{"compound": "trigonal HfZrBr₃Cl₃", "space_group": "P31m", "system": "at p = 2 GPa", "method": "LDA", "cell volume per atom [A^3/atom]": 24.0}
{"compound": "orthorhombic Nb₂Ru₄CuAl₃", "space_group": "Amm2", "system": "+1.6% (010) biaxial strain", "method": "LDA", "cell volume per atom [A^3/atom]": 14.1}
{"compound": "rhombohedral NiHgAl₄", "space_group": "R-3m", "method": "PBEsol", "cell volume per atom [A^3/atom]": 17.4}
{"compound": "PtNiGe", "space_group": "P3m1", "method": "PET-OMat-S (machine-learned potential)", "cell volume per atom [A^3/atom]": 14.6}
{"compound": "Fe2Ni2N", "space_group": "P4/mmm", "system": "-2.4% biaxial strain in the (001) plane", "method": "MACE-MPA-0 (machine-learned potential)", "cell volume per atom [A^3/atom]": 10.2}
{"compound": "trigonal ordered CdS₀.₅Se₀.₅", "space_group": "P3m1", "method": "PET-OMat-S (machine-learned potential)", "cell volume per atom [A^3/atom]": 28.0}
{"compound": "monoclinic RuNiGeSi", "space_group": "Pm", "method": "PBE", "cell volume per atom [A^3/atom]": 13.9}
{"compound": "cubic ordered Si₀.₅Sn₀.₅", "space_group": "Fm-3m", "method": "PBEsol", "cell volume per atom [A^3/atom]": 21.7}
{"compound": "rhombohedral SnSi₆C₇", "space_group": "R3m", "system": "-1% (0001) biaxial strain", "method": "r²SCAN", "cell volume per atom [A^3/atom]": 10.9}
{"compound": "Mo3Al5", "space_group": "P4/mmm", "method": "PET-OMAD-S (machine-learned potential)", "cell volume per atom [A^3/atom]": 15.0}
{"compound": "NiSi2", "space_group": "Fm-3m", "system": "+2.4% uniaxial strain along [001]", "method": "PET-OMat-S (machine-learned potential)", "cell volume per atom [A^3/atom]": 13.4, "experiment": "unstrained NiSi2 (Fm-3m): volume 13.17 Å³/atom (diffraction)"}
{"compound": "tetragonal Y₂TiAlO₆", "space_group": "P4/mmm", "method": "SevenNet-l3i5 (machine-learned potential)", "cell volume per atom [A^3/atom]": 11.0}